First-principles data

[HSE06] scheelite-type CaMoO4 (I41/a): calculated minimum vertical band gap = 5.049 eV, hole conductivity effective mass (directional harmonic mean) = 2.125 m_0 [measured: band gap = 3.87 eV (powder, optical band gap)]
[rSCAN] orthorhombic TaY3O7 (Cmcm, no. 63), +6.75% shear deformation between [001] and [100]: calculated minimum vertical band gap = 3.992 eV
[HSE06+D3(BJ)] triclinic C14H14N4O4 (P-1, no. 2), biaxial ε∥ = +3%, (001) plane: calculated minimum vertical band gap = 3.118 eV
[HSE06] monoclinic ScYN2 (C2/m, no. 12), ε_[010] = -3%, uniaxial: calculated minimum vertical band gap = 1.490 eV
[HSE06] InGaAl5P7 (R3m), +1% biaxial strain in the (0001) plane: calculated minimum vertical band gap = 2.249 eV, hole conductivity effective mass (directional harmonic mean) = 0.396 m_0, strain-induced change in total energy = 2.485 meV per atom, average of the two in-plane principal stresses (tension taken as positive) = 1.853 GPa
[PBE0] orthorhombic Ga2AsSb (Aem2, no. 39): calculated minimum vertical band gap = 1.547 eV [measured: GaAs0.5Sb0.5 (alloy, F-43m): band gap = 0.81 eV]
[DD-RSH-CAM] rhombohedral WScN3 (R3c, no. 161), keeping the YWN3 lattice: calculated minimum vertical band gap = 2.283 eV
[r2SCAN50] Zn2HgSSe2 (Cmc21): calculated minimum vertical band gap = 4.320 eV
[GW (G0W0@PBE)] SnInBiTe4, sheet, +3% uniaxial strain along a shortest lattice vector: calculated minimum vertical band gap = 1.142 eV
[GLLB-SC] orthorhombic Ga5Sb3Se3 (Pmm2, no. 25): calculated minimum vertical band gap = 0.413 eV
[HSE06] triclinic W2CuYO8 (P-1, no. 2): calculated minimum vertical band gap = 2.671 eV
[PBEsol0] monoclinic C3H6CrN2O6 (P2_1/m, no. 11): calculated minimum vertical band gap = 3.637 eV
[PBE0-1/3] orthorhombic Al4B3As7 (Imm2, no. 44): calculated minimum vertical band gap = 2.686 eV
[r2SCAN+rVV10] triclinic C4Br4S3 (P-1, no. 2): calculated minimum vertical band gap = 1.577 eV
[HSE06] rhombohedral Mg3Be2Se2Te3 (R3m, no. 160): calculated minimum vertical band gap = 2.249 eV, hole conductivity effective mass (directional harmonic mean) = 0.470 m_0
[r²SCAN] tetragonal CaK2I4 (I4/mmm, no. 139): calculated minimum vertical band gap = 4.169 eV
[LDA] cubic Ag3SO4F (P-43m, no. 215): calculated minimum vertical band gap = 1.717 eV
[HSE06] trigonal Cd5BeTe6 (P3m1, no. 156): calculated minimum vertical band gap = 1.690 eV, hole conductivity effective mass (directional harmonic mean) = 0.296 m_0
[HSE06] BiNbO4 (P-1), +1% biaxial strain in the (010) plane, other dimensions held: calculated minimum vertical band gap = 3.924 eV [measured: unstrained BiNbO4 (P-1): band gap = 3.36 eV (powder, diffuse reflectance)]
[HSE06] monoclinic Al2SrCa2As4 (C2/m, no. 12), +4.5% shear deformation between [001] and [010] (remark: doubtful: the run may have ended in a false, metastable or unconverged electronic or spin state): calculated minimum vertical band gap = 0.638 eV
[HSE06@PBE] monoclinic Sn2Cd2SiO8 (C2/m, no. 12), 5 GPa: calculated minimum vertical band gap = 2.733 eV
[HSEsol] rhombohedral Sb2S3 (R-3c, no. 167), 1 GPa: calculated minimum vertical band gap = 1.593 eV, median optical transition energy = 4.176 eV [measured: Sb2S3 (Pnma) at ambient pressure: smallest direct gap = 1.72 eV (single crystal, direct, optical absorption)]
[HSE06+D3(BJ)] monoclinic C2H6Mg (P2_1/c, no. 14): calculated minimum vertical band gap = 4.916 eV, hole conductivity effective mass (directional harmonic mean) = 1.979 m_0
[PBEsol] Al7P2AsSb4 (R3m): calculated minimum vertical band gap = 0.294 eV
[r2SCANh] orthorhombic AlGa3PAs3 (Pmm2, no. 25), ε_[100] = +3%, uniaxial: calculated minimum vertical band gap = 1.811 eV
[GLLB-SC] orthorhombic Zn3PbSSe3 (Pmm2, no. 25), ε_[010] = +0.5%, uniaxial: calculated minimum vertical band gap = 2.271 eV
[HSE06] wurtzite BeO (P6_3mc, no. 186), ε_[1-100] = -3.6%, uniaxial: calculated minimum vertical band gap = 9.687 eV, hole conductivity effective mass (directional harmonic mean) = 1.037 m_0, strain-induced change in total energy = 12.13 meV per atom, uniaxial stress σ (positive in tension) = -15.58 GPa [measured: unstrained BeO (wurtzite, P63mc): band gap = 10.5 eV (approximate value)]
[PBE0] tetragonal Sr4PBiSe (I4mm, no. 107): calculated minimum vertical band gap = 1.324 eV
[vdW-DF-cx] monoclinic Mo4SSe6Te (Cm, no. 8): calculated minimum vertical band gap = 1.028 eV
[HISS] monoclinic Sr2ZnPBi (P2_1/m, no. 11): calculated minimum vertical band gap = 1.065 eV, hole conductivity effective mass (directional harmonic mean) = 0.142 m_0
[HSE06] tetragonal ZnMgO2 (I-42d, no. 122), biaxial ε∥ = -0.75%, (001) plane: calculated minimum vertical band gap = 3.766 eV [measured: ZnMgO2 (alloy, P63mc): band gap = 4.5 eV (film)]
[HSE03] trigonal Mg5SrP4 (P-3m1, no. 164), +1.5% shear deformation between [11-20] and [0001]: calculated minimum vertical band gap = 2.465 eV